{"compound": "α-Ga2O3", "space_group": "R-3c", "method": "MACE-MPA-0 (machine-learned potential)", "atomic volume [Å3/atom]": 10, "observed": "Ga2O3 (C2/m): volume = 10.44 Å³/atom (273 K, diffraction)"}
{"compound": "scheelite-type PbWO₄", "method": "SevenNet-0 (machine-learned potential)", "atomic volume [Å3/atom]": 16, "observed": "volume = 15.04 Å³/atom (290 K, diffraction)"}
{"compound": "BiSbTe3", "space_group": "R3m", "system": "sheet, 1 layer", "method": "LDA+SOC", "E_vac − E_CBM [eV]": 4.9}
{"compound": "GaAlSb2", "space_group": "P3m1", "system": "(11-20) surface, 4.3 Å film", "method": "DFT (PBE)", "E_vac − E_VBM [eV]": 5.2}
{"compound": "LaNbN2Cl2", "space_group": "R3m", "system": "sheet, 1 layer", "method": "PET-OMat-S+D3(BJ) (machine-learned potential)", "cleaving energy [J m-2]": 0.3}
{"compound": "hexagonal close-packed Ni(101̄0)", "system": "t_film = 8.6 Å", "method": "DFT (PBE)", "surface energy σ [J m-2]": 1.9, "observed": "Ni (Fm-3m): mean surface energy = 1.86 J/m² (in ultra high vacuum or helium)"}
{"compound": "W₂MoSiGe₅(001)", "space_group": "C2, monoclinic", "system": "t_film = 13.5 Å", "method": "revTPSS", "remark": "doubtful: it includes the strain energy of another functional's geometry", "surface energy σ [J m-2]": 1.6}
{"compound": "hexagonal close-packed Y(101̄0)", "system": "t_film = 9.3 Å", "method": "rVV10", "work function φ [eV]": 3.5, "observed": "Y (hcp, P63/mmc): work function = 3.1 eV (polycrystal)"}
{"compound": "ordered ZnS₀.₅Se₀.₅", "space_group": "P3m1, trigonal", "system": "neutral zinc vacancy defect (next to 3 S and 1 Se), supercell size: 36 atoms, reference: pure elements", "method": "DFT (PBEsol)", "formation enthalpy [eV]": 3.5}
{"compound": "ordered Mo₀.₅W₀.₅S₂", "space_group": "Cm, monoclinic", "system": "isolated sheet, 2-layer slab", "method": "DFT-LDA", "remark": "doubtful", "electron band mass [m0]": 0.75}
{"compound": "ordered W₀.₇₅Mo₀.₂₅Si₂", "space_group": "Pmmm, orthorhombic", "system": "silicon-site germanium (next to 5 Si and 5 W), site fraction 1/16", "method": "DFT (PBE)", "length of lattice vector a [Å]": 3.236, "b [Å]": 6.467, "c [Å]": 7.893, "avg. dopant–NN distance (10 neighbors) [Å]": 2.664, "per-atom volume change ΔV/V0 [%]": 0.795}
{"compound": "SnGe2SiO8", "space_group": "Pm", "method": "DFT (PBEsol)", "remark": "doubtful: the cell and its end members may not have kept one structure", "mixing enthalpy with respect to P2/m Ge₃SiO₈ and P2/m Sn₃SiO₈ [meV per atom]": 25.77}